Task: estimate the HSE06 hybrid DFT result for Hg1 S1 Se1 Zn1 (Cc) (+2.4% strain applied along the [010] axis).
Answer: calculated minimum direct band gap 1.145 eV, strain energy 2.817 meV per atom and uniaxial stress (tension positive) 1.553 GPa

Task: estimate the LAK result for indium aluminum telluride (InAlTe$_3$) (P2$_1$/m) (applied [010]–[001] shear of +2.4%).
Answer: calculated minimum direct band gap 1.038 eV

Q: What does HISS give for S3 Sb4 Se1 Te2 (R3m)?
A: The calculated minimum direct band gap is 0.466 eV.

Q: What does HSE06 hybrid DFT give for calcium tin fluoride (Ca$_2$SnF$_8$) (C2/m)?
A: The calculated minimum direct band gap is 7.080 eV.

In the lab, Ga0.5In0.5P (alloy, F-43m) at ambient pressure shows a band gap of 1.9 eV (298 K, direct, random alloy (disordered Ga/In)).
Q: What does DFT-LDA give for indium gallium phosphide (InGaP$_2$) (P3m1) (under 0.5 GPa)?
A: The calculated minimum direct band gap is 0.655 eV.

Q: What does TASK give for thallium palladium mercury chloride (Tl$_2$PdHgCl$_6$) (C2/m) (applied [001]–[010] shear of +1.5%)?
A: The calculated minimum direct band gap is 1.901 eV.

Task: estimate the r2SCAN+rVV10 result for Ba2 I2 Te1 (R$\bar{3}$m).
Answer: calculated minimum direct band gap 3.249 eV

When unstrained ZnTe (cubic, F-43m) is measured, the band gap is 2.25 eV (300 K).
Q: What does HSE06 hybrid DFT give for ZnTe (F-43m) (+1.5% shear strain between [001] and [110])?
A: The calculated minimum direct band gap is 2.194 eV.

Task: estimate the GW (G0W0 from PBEsol) result for delafossite CuInO2 (R-3m) (+0.5% uniaxial strain along [0001]).
Answer: calculated minimum direct band gap 1.894 eV

Task: estimate the rev-vdW-DF2 result for Ge1 O8 Sn3 (Pmmm).
Answer: calculated minimum direct band gap 0.231 eV

Task: estimate the HSE06 hybrid DFT result for As4 Mg1 Si2 Zn1 (Pc).
Answer: calculated minimum direct band gap 1.891 eV

Task: estimate the r2SCAN meta-GGA result for zinc molybdenum nitride (ZnMoN$_2$) (P6$_3$/mmc) ((10$\bar{1}$0) biaxial strain, ε = -0.75%).
Answer: calculated minimum direct band gap 1.771 eV

Task: estimate the TPSS result for scandium yttrium indium oxide (Sc$_6$YInO$_{12}$) (R$\bar{3}$) (fixed Sc$_6$YGaO$_{12}$ cell).
Answer: calculated minimum direct band gap 4.651 eV

Measurements on CdP2 (P43212) find a band gap of 2.02 eV (single crystal, 293 K).
Task: estimate the HSE06 hybrid DFT result for cadmium diphosphide (CdP$_2$) (Pna2$_1$).
Answer: calculated minimum direct band gap 2.474 eV

Q: What does DD-PBE0 give for CsKLi2ZrSe4 (P2)?
A: The calculated minimum direct band gap is 4.179 eV.

Q: What does r2SCAN+SOC give for intermetallic Rb$_2$CuBi (Cmcm)?
A: The calculated minimum direct band gap is 1.040 eV.

Q: What does DD-RSH-CAM+SOC give for Cs2KZrOH5 (I4mm) (+0.5% uniaxial strain along [100])?
A: The calculated minimum direct band gap is 5.363 eV.

Q: What does HSE06 hybrid DFT give for cadmium scandium selenide (CdSc$_2$Se$_4$) (P$\bar{4}$2m) (fixed CdGa$_2$Se$_4$ cell)?
A: The calculated minimum direct band gap is 2.733 eV.

Q: What does PBE0 give for Ga2S2Te (I41md)?
A: The calculated minimum direct band gap is 3.861 eV.

Task: estimate the M06-SX result for Al2 Au2 S3 Se1 (C2).
Answer: calculated minimum direct band gap 3.365 eV

Q: What does M05-2X give for Cd1 Hg2 Se1 Te3 Zn1 (Pmm2)?
A: The calculated minimum direct band gap is 3.027 eV.

Task: estimate the HSE06 hybrid DFT result for calcium bismuth hafnium oxide (CaBi$_2$HfO$_6$) (R3) ((0001) biaxial strain, ε = -3.6%).
Answer: calculated minimum direct band gap 4.325 eV and avg. in-plane stress (+ = tension) -7.971 GPa

Task: estimate the HSE06 hybrid DFT result for barium aluminum bismuth oxide (Ba$_2$AlBiO$_6$) (Fm$\bar{3}$m).
Answer: calculated minimum direct band gap 1.490 eV

Measurements on MgBi2O6 (P42/mnm) find a band gap of 1.8 eV (approximate, n-type conducting).
Task: estimate the r2SCAN0 result for magnesium bismuth oxide (MgBi$_2$O$_6$) (P$\bar{3}$1m).
Answer: calculated minimum direct band gap 3.145 eV

Q: What does B1WC give for Ge2Si (I-4m2)?
A: The calculated minimum direct band gap is 1.143 eV.

Task: estimate the HSE06 hybrid DFT result for Hg4 Pb1 Se4 Te1 (Imm2).
Answer: calculated minimum direct band gap 0.479 eV

Q: What does r2SCAN meta-GGA give for In2GaN3 (Imm2)?
A: The calculated minimum direct band gap is 0.348 eV.

Task: estimate the DFT (PBEsol) result for GaAl2Sb3 (Cmc21).
Answer: calculated minimum direct band gap 0.603 eV

Task: estimate the DFT (PBEsol) result for F4 O2 Rb2 W1 (C2/m) (fixed K$_2$WO$_2$F$_4$ cell).
Answer: calculated minimum direct band gap 2.460 eV

Q: What does HSE06 hybrid DFT give for Cs2MgSiS4 (I-42m)?
A: The calculated minimum direct band gap is 4.501 eV.

Task: estimate the HSE06 hybrid DFT result for aluminum silicide (Al$_6$Si$_5$) (R$\bar{3}$c).
Answer: calculated minimum direct band gap 1.378 eV

Q: What does r2SCAN+D3(BJ) give for Ba2 Ge1 N4 Si1 (I$\bar{4}$)?
A: The calculated minimum direct band gap is 3.020 eV.